Simulation summary

MgNa2SiSe4 (I-42m)
functional: r²SCAN
static k value: 13

SiGe (I212121)
functional: GGA-PBEsol
remark: without LO-TO splitting
highest-frequency Γ mode without LO–TO splitting: 472 cm⁻¹
expt.: Si0.5Ge0.5 (diamond-type random alloy, Fd-3m): highest zone-centre phonon 490 cm⁻¹ (film, 300 K, Raman scattering)

ZrMg3 (Cmmm)
functional: HSEsol
computed E_gap: 0.0 eV

InY3N (Pm-3m), +2.25% biaxial strain parallel to (001), zero out-of-plane strain
functional: r²SCAN
average nearest-neighbour interatomic distance: 2.634 Å
shortest Y nearest-neighbour distance: 2.405 Å
d_max from Y to its first coordination shell: 2.459 Å

c-BP, uniaxial [110] strain of +1%
functional: HSE
volume: 12 A^3/atom
expt.: unstrained BP (F-43m): volume 11.68 Å³/atom (diffraction)

InTi2 (Cmcm), (001)-plane biaxial strain: -2.25%
functional: r²SCAN
d_max from In to its first coordination shell: 3.108 Å
strain component in the direction normal to (001): 1.134 %

Bi2CdSr2 (Cmc21)
functional: HSE
computed Eg (direct): 0.458 eV

Ru3WSi4 (R3), sheared by +1.5% between the [11-20] and [1-100] axes
functional: PET-MAD-S 1.6 (machine-learned potential)
total energy per atom referenced to zero strain: 0.969 meV atom⁻¹
shear stress: 1.497 GPa

AlInP2 (R3m)
functional: r2SCAN+D4
average electronic part of the relative permittivity: 8.306
mean long-wavelength refractive index: 2.882
expt.: AlInP2 (alloy, F-43m): refractive index 2.9251 (film, at 1735.21 nm, spectroscopic ellipsometry at 1.735 µm)

Be2MgP2 (P-3m1)
functional: GGA-PBEsol
volume: 14 A^3/atom

CdZn3Se4 (P-4m2), +1.5% biaxial strain in the (110) plane
functional: HSE
remark: without LO-TO splitting
highest-frequency Γ mode without LO–TO splitting: 230 cm⁻¹

MgYPdRh (F-43m)
functional: GGA-PBEsol
remark: without LO-TO splitting
highest-frequency Γ mode without LO–TO splitting: 254 cm⁻¹

ZnCu3Ag2 (P4/mmm)
functional: DFT-LDA
E_f: 0.0 eV/atom

AlCuLa2 (Pmm2)
functional: HSE
average DOS within approximately ±0.2 eV of the Fermi level: 0.542 states/eV per atom
average Fermi velocity: 3.753 10⁵ m/s

TaGa2 (P4/mmm)
functional: r²SCAN
ρ × λ parallel to the c axis: 8.471 10⁻¹⁶ Ω m²

Sc4AlGa3 (Cm), at 10 GPa
functional: r²SCAN
remark: without LO-TO splitting
highest-frequency Γ mode without LO–TO splitting: 385 cm⁻¹

KMgBO3 (C2/c)
functional: r²SCAN
me*: 0.49 m0

PbLu (Cmcm)
functional: r2SCAN+SOC
volume: 27 A^3/atom

Mo2Sn3Sb (Fmm2)
functional: PET-OMat-S (machine-learned potential)
bulk elastic modulus: 116 GPa

Mg2Pd3Sn2 (R3m)
functional: HSE
volume: 18 A^3/atom

Ag2SiSn (P4/mmm)
functional: r²SCAN
remark: doubtful
average Fermi velocity: 11.62 10⁵ m/s

Ga3AlPd4Y2 (Amm2)
functional: vdW-DF3-opt2
volume: 18 A^3/atom

Nb2Ta2CN (P3m1), (11-20)-plane biaxial strain: +1%
functional: GGA-PBEsol
volume: 14 A^3/atom

AlB4P4Sb (I-4)
functional: AFQMC
cohesive energy (E_coh): 4.729 eV/atom